First-principles data

| compound | space group | system | functional | remark | result | experimental value |
|---|---|---|---|---|---|---|
| intermetallic Fe5Ni | Cmmm, orthorhombic | shear strain of +6.75% between the [100] and [010] directions | PBE | - | magnetic moment 2.25 μB per atom | - |
| tantalum niobium carbide (Ta2Nb4C3) | C2/m, monoclinic | C2/m-ordered, unlike-pair fraction 50% | PBE | - | atomic volume 14.1 Å³/atom | - |
| Ba3Ni4P4 | Immm | - | PBE | - | largest atomic spin magnetic moment 0.000 μ_B | - |
| LaIrSi3 | I4mm | - | MACE-MPA-0 (machine-learned potential) | - | atomic volume 18.3 Å³/atom | volume = 17.99 Å³/atom (diffraction) |
| ilmenite-type lithium metaniobate | R-3, rhombohedral | - | PBEsol | doubtful: it includes the strain energy of another functional's geometry | heat of formation -2.69 eV per atom | LiNbO3 (rhombohedral, R3c): formation enthalpy = -1342 kJ/mol (powder, 298 K, oxide melt solution calorimetry with thermochemical cycle) |
| tin hafnium nitride (SnHf5N8) | R-3m, rhombohedral | (0001) in-plane biaxial strain of -1% | PBE | - | cell parameter a 6.390 angstrom; length of lattice vector c 15.72 angstrom; density 10.06 g/cm^3; avg. NN distance r_NN 2.109 angstrom; shortest Hf–neighbor distance in the first coordination shell 2.069 angstrom; maximum first-shell Hf–neighbour separation r_max 2.193 angstrom | - |
| intermetallic LiRuZn2 | Fm-3m, cubic | - | PBE | - | density 7.269 g/cm^3; avg. NN distance r_NN 2.607 angstrom; cell parameter a 6.020 angstrom; average distance from the Li site to its 8 nearest neighbors 2.607 angstrom | - |
| K2HF | P4/mmm, tetragonal | (110) in-plane biaxial strain of +3% | GW (G0W0 from PBE) | - | computed VBM–CBM gap 6.76 eV | - |
| Y2O3 (yttrium sesquioxide) | P2_1/m, monoclinic | - | PBE | - | computed E_g (direct) 2.877 eV | Y2O3 (Ia-3): band gap = 5.6 eV (approximate) |
| intermetallic VNi2 | I4/mmm, tetragonal | using the TaNi2 cell parameters | rSCAN | - | density of electronic states g(E) within roughly 0.2 eV on either side of the Fermi level 0.695 states/eV per atom; average electron speed at the Fermi level 2.520 10⁵ m/s | - |
| rhombohedral barium metatitanate | R3m, rhombohedral | -3% axial strain in the [0001] direction | PW91 | - | direction-averaged hole mass m_h (harmonic mean) 1.181 m₀ | - |
| intermetallic Mn2CuAgIn8 | P422, tetragonal | - | MACE-MPA-0 (machine-learned potential) | - | atomic volume 21.5 Å³/atom | - |
| Ge3Hf3N8 | P-6, hexagonal | - | PBE | - | computed E_g (direct) 1.651 eV | - |
| intermetallic MnFe3 | P-6m2, hexagonal | - | PBEsol | doubtful | relative energy vs. the P2/m polymorph -78.90 meV/atom | - |
| niobium titanium silicide (NbTi3Si4) | Pmmm, orthorhombic | - | PBEsol | - | atomic volume 14.5 Å³/atom | - |
| FeB-type titanium monosilicide | Pnma, orthorhombic | shear strain of +2.4% between the [100] and [010] directions | MACE-MPA-0 (machine-learned potential) | - | energy relative to the unstrained structure 3.612 meV/atom; tangential stress 3.274 GPa | - |